Calculated properties

Formula  Symmetry  System  Functional  Volume [Å³/atom]  observed
Y2Ni2Sn  P4/mbm  no spin  r²SCAN  20  -
half-Heusler LuNiBi  -  -  r²SCAN  21  -
BiCuW$_{2}$O$_{8}$ (bismuth copper tungsten oxide)  No. 2  -  HSE  14  BiCuW2O8 (P1): volume 13.12 Å³/atom (diffraction)
SrAg$_{2}$GeSe$_{4}$  No. 23  -  HSEsol  25  -
Ti$_{3}$SbN  No. 221  -  r²SCAN  15  -
TlMn$_{2}$Te$_{2}$ (thallium manganese telluride)  No. 139  -  r²SCAN  28  -
wurtz-kesterite Ag$_{2}$ZnSiS$_{4}$  -  -  r²SCAN  21  -
rock-salt PrN  Fm-3m  -  r²SCAN  18  volume 18.63 Å³/atom (diffraction)
double perovskite Ba$_{2}$ScSbO$_{6}$  -  -  r²SCAN  14  -
Ni-Pd-Be compound NiPd$_{2}$Be$_{2}$  No. 139  -  r²SCAN  11  -
cubic perovskite CaCoO$_{3}$  -  -  r²SCAN  10  -
NaPd$_{2}$H$_{2}$ (sodium palladium hydride)  No. 164  -  GGA-PBEsol  11  -
Th$_{2}$C$_{15}$ (thorium carbide)  No. 12  NSP calculation  r2SCAN+rVV10  11  -
Rb$_{2}$NiPdCl$_{6}$ (rubidium nickel palladium chloride)  No. 225  -  r2SCAN+rVV10  23  -
Ta5ZnB2  I4/mcm  -  GGA-PBE  14  -
LiNbVO$_{3}$ (lithium niobium vanadium oxide)  No. 186  -  r²SCAN  10  -